DFT results

cesium silver bismuth bromide (space group Fm$\bar{3}$m), -2.25% [111] uniaxial strain, lateral dimensions fixed by DFT-PBEsol => calculated min. direct gap 2.188 eV; vs experiment: Cs2AgBiBr6 (Fm-3m): smallest direct gap 2.5 eV (film, optical absorption)
GeSi$_2$N$_4$ (space group Pm), biaxial ε$_∥$ = +1.6%, (001) plane by DFT-PBE => hole conductivity effective mass (directional harmonic mean) 1.138 mₑ, strain-induced change in total energy 6.902 meV/atom, average in-plane stress (σ$_{xx}$ + σ$_{yy}$)/2 (tensile > 0) 6.165 GPa
cobalt bromide, two-dimensional structure by DFT-PBEsol => maximum local spin moment 2.382 μB
cubic perovskite yttrium orthoaluminate, P = 10 GPa by DFT-PBE => cell parameter a 3.657 angstrom, D$_{calc}$ 5.562 g/cc, avg. NN distance r$_{NN}$ 1.980 angstrom, min. O–1NN distance 1.829 angstrom, longest O bond length in the first coordination shell 1.829 angstrom, volumetric strain -4.414 %; vs experiment: YAlO3 (orthorhombic perovskite, Pnma) at ambient pressure: density 5.35 g/cm³
barium iron niobate (space group P4/mmm), (001) biaxial strain, ε$_∥$ = +3%, ε$_⊥$ = 0 by DFT-PBEsol (remark: not the ground state) => net magnetic moment μ 0.43 μB/atom
tausonite (STO), under uniaxial strain of +1.6% in the [110] direction by DFT (LDA) => cell volume per atom 11.6 Å^3/atom; vs experiment: unstrained SrTiO3 (Pm-3m): volume 11.91 Å³/atom (diffraction)
In$_2$GaPAs$_2$ (space group Cm) by DFT-PBE (remark: doubtful: it includes the strain energy of another functional's geometry) => formation energy -0.27 eV/atom
TaNb$_2$N$_3$ (space group I4/mmm) by DFT-PBEsol => formation energy -1.17 eV/atom